Simulation summary

D022 Al₃Ta (under 9 GPa) was studied in PET-MAD-S 1.6 (machine-learned potential), where its volume equals 14.7 A^3/atom. Measurements on Al3Ta (I4/mmm) at ambient pressure find a volume of 15.75 Å³/atom (293 K, diffraction).

half-Heusler NiTiSi was studied in PET-OMAD-S (machine-learned potential) (remark: without LO-TO splitting), where its maximum zone-center phonon frequency (no LO-TO splitting) equals 341 cm^-1.

RbLiSe [P4/nmm] was studied in DFT (PBEsol), where its hole effective mass (harmonic mean over directions) equals 0.881 mₑ, its G_VRH equals 14.39 GPa, its polycrystalline Young's modulus (Hill) equals 35.93 GPa, its elastic stiffness c11 equals 47.19 GPa and its elastic stiffness c12 equals 11.13 GPa.

Within rigid-ion Morse (force field), ZnO [F-43m] (+0.75% biaxial strain in the (001) plane) is found to have an E(ε) − E(0) of 0.315 meV atom⁻¹ and a mean in-plane normal stress in the tension-positive convention of 0.566 GPa.

cubic scandium lead selenide (ScPb₃Se₄) [Pm3̄m] was studied in DFT (PBEsol), where its Θ_D (elastic) equals 197.9 K.

tetragonal ordered NaI₀.₅Br₀.₅ [P4/mmm] was studied in DFT (LDA), where its polycrystalline shear wave velocity equals 1.796 km/s and its Θ_D (elastic) equals 197.0 K.

Within BLYP, tetragonal Ir-Rh compound IrRh [P4/mmm] is found to have a density of states N(E) averaged over approximately E_F ± 0.4 eV of 1.357 states/eV per atom and a mixing enthalpy (reference states: Ir and Rh, both in space group Fm3̄m) of -6.065 meV atom⁻¹.

Within DFT (LDA), tetragonal vanadium aluminum nitride (VAlN₂) [P4̄m2] is found to have a density of states N(E) averaged over approximately E_F ± 0.2 eV of 0.771 states/eV per atom, a ⟨v_F⟩ of 2.070 10⁵ m/s, a spin polarization around the Fermi energy of 38.46 % and a maximum site-projected spin moment of 0.895 μB.